First-principles data

We ran DFT (r2SCAN) on Mo4W5 (space group P-3m1) (keeping the Ta4W5 lattice) (remark: without LO-TO splitting) and found that its ω_max(Γ) is 230 cm^-1.

When ordered InAs0.5Sb0.5 (space group R3m) is calculated with DFT-PBEsol (remark: without LO-TO splitting), the ω_max(Γ) is 206 cm^-1.

When Fe3La2Si6Y (space group C2/m) ([100]–[010] shear strain: +2.25%) is calculated with DFT (r2SCAN) (remark: without LO-TO splitting), the ω_max(Γ) is 396 cm^-1.

When GaAlPSb (space group I212121) is calculated with hybrid DFT (HSE06) (remark: without LO-TO splitting), the ω_max(Γ) is 388 cm^-1.

When BiF6Ga (space group R-3) ((11-20) plane strained biaxially by +0.5%) is calculated with hybrid DFT (HSE06) (remark: without LO-TO splitting), the ω_max(Γ) is 604 cm^-1.

We ran DFT-PBEsol on ZrAgAu (space group I4mm) (remark: without LO-TO splitting) and found that its ω_max(Γ) is 198 cm^-1.

When CoTa2 (space group I4/mcm) ((001) plane strained biaxially by -3%) is calculated with BEEF-vdW (remark: without LO-TO splitting), the ω_max(Γ) is 314 cm^-1.

When Al3Ge3Ni4W2 (space group I4/mmm) is calculated with DFT (r2SCAN) (remark: without LO-TO splitting), the ω_max(Γ) is 323 cm^-1.

When AgNaSe4Y2 (space group P2/m) is calculated with hybrid DFT (HSE06) (remark: without LO-TO splitting), the ω_max(Γ) is 219 cm^-1.

We ran DFT-PBEsol on SnTiSi2O7 (space group C2) (remark: without LO-TO splitting) and found that its ω_max(Γ) is 983 cm^-1.

When ScVO4 (space group P2/c) (-2.4% uniaxial strain along [010]) is calculated with r2SCAN+D3(BJ)-ATM (remark: without LO-TO splitting), the ω_max(Γ) is 871 cm^-1. In experiments on unstrained ScVO4 (I41/a), the highest zone-centre phonon is 826.1 cm⁻¹ (powder, Raman).

When SnWSSe3 (space group P3m1) (on the lattice of TiWSSe3) is calculated with r2SCAN+rVV10 (remark: without LO-TO splitting), the ω_max(Γ) is 383 cm^-1.

When GaPt2Sc (space group I4/mmm) is calculated with PET-MAD-S 1.6 (machine-learned potential) (remark: without LO-TO splitting), the ω_max(Γ) is 266 cm^-1.

When ordered In0.5Al0.5As0.25Sb0.75 (space group P-4m2) is calculated with DFT (r2SCAN) (remark: without LO-TO splitting), the ω_max(Γ) is 332 cm^-1.

We ran hybrid DFT (HSE06) on Mg3MoP4 (space group Pmn2_1) (-0.5% [100] uniaxial strain) (remark: without LO-TO splitting) and found that its ω_max(Γ) is 437 cm^-1.

We ran DFT-PBEsol on AlAsBN (space group Pmm2) (keeping the AlBNP lattice) (remark: without LO-TO splitting) and found that its ω_max(Γ) is 821 cm^-1.

We ran PET-OMat-S+D3(BJ) (machine-learned potential) on O (oxygen) (space group P3_221) (remark: without LO-TO splitting) and found that its ω_max(Γ) is 934 cm^-1.

When CN2Ti6Zr3 (space group C2/m) ((001) plane strained biaxially by +0.8%) is calculated with DFT (r2SCAN) (remark: without LO-TO splitting), the ω_max(Γ) is 645 cm^-1.

When ordered Sr0.5Ca0.5SO4 (space group P-3m1) is calculated with MACE-MPA-0 (machine-learned potential) (remark: without LO-TO splitting), the ω_max(Γ) is 1119 cm^-1.

We ran DFT-PBEsol on BaAs2Bi (space group C2/m) (remark: without LO-TO splitting) and found that its ω_max(Γ) is 218 cm^-1.

When B4MoSi (space group P6/mmm) is calculated with DFT-PBEsol (remark: without LO-TO splitting), the ω_max(Γ) is 835 cm^-1.

When CoNi2PtSi2 (space group P4mm) is calculated with DFT (r2SCAN) (remark: doubtful: a missing or small moment may come from starting with too little spin, or none; without LO-TO splitting), the ω_max(Γ) is 489 cm^-1.

When S6Sn2V (space group R-3) (keeping the ZrSn2S6 lattice) is calculated with HSE06+D3(BJ) (remark: without LO-TO splitting), the ω_max(Γ) is 325 cm^-1.

We ran hybrid DFT (HSE06) on HgSc2Se4 (space group P-42m) (keeping the HgGa2Se4 lattice) (remark: without LO-TO splitting) and found that its ω_max(Γ) is 324 cm^-1.